{"compound": "orthorhombic strontium pyrotantalate", "space_group": "Cmcm", "method": "an optimally tuned hybrid with spin-orbit coupling", "calculated band-gap energy [eV]": 5.24, "experimental value": "band gap 4.5 eV"}
{"compound": "rhombohedral Ba9O24Si6Y2", "space_group": "R-3", "method": "HSE06", "calculated band-gap energy [eV]": 6.34}
{"compound": "orthorhombic La4LiNiO8", "space_group": "Cmmm", "method": "HSE06", "calculated band-gap energy [eV]": 3.65}
{"compound": "cubic Co7Ge6Hf4", "space_group": "Im-3m", "method": "r²SCAN", "calculated band-gap energy [eV]": 0.00}
{"compound": "monoclinic ordered Zr3W0.875Mo0.125N6", "space_group": "Cm", "method": "HSE06", "calculated band-gap energy [eV]": 2.58}
{"compound": "Ba24Sr11AlO36", "space_group": "Pm", "method": "r²SCAN0", "calculated band-gap energy [eV]": 1.89}
{"compound": "monoclinic Cs2Se5Si2", "space_group": "C2/c", "method": "HSE06", "calculated band-gap energy [eV]": 3.54}
{"compound": "CaGeF6", "space_group": "R-3", "method": "HSE06", "calculated band-gap energy [eV]": 8.95}
{"compound": "monoclinic Gd2HgO4", "space_group": "C2/m", "method": "r²SCAN", "calculated band-gap energy [eV]": 2.72}
{"compound": "monoclinic AgCdGaTe3", "space_group": "Cc", "method": "G0W0 with spin-orbit coupling", "calculated band-gap energy [eV]": 1.06}
{"compound": "orthorhombic Ni6S5", "space_group": "Cmc21", "method": "r²SCAN", "calculated band-gap energy [eV]": 0.00}
{"compound": "monoclinic Na2Nb4O11", "space_group": "Cc", "method": "HSE06", "calculated band-gap energy [eV]": 4.27, "experimental value": "Na2Nb4O11 (C2/c): band gap 3.6 eV (powder)"}
{"compound": "monoclinic As2K3NdS8", "space_group": "C2/c", "method": "HSE06", "remark": "4f levels left out", "calculated band-gap energy [eV]": 2.75}
{"compound": "cubic Dy3O12Sb5", "space_group": "I-43m", "method": "HSE06", "remark": "4f levels left out", "calculated band-gap energy [eV]": 4.24}
{"compound": "AlAsO3", "space_group": "R-3", "method": "HSE06", "calculated band-gap energy [eV]": 5.11}
{"compound": "monoclinic GePt3", "space_group": "C2/m", "method": "r²SCAN", "calculated band-gap energy [eV]": 0.00}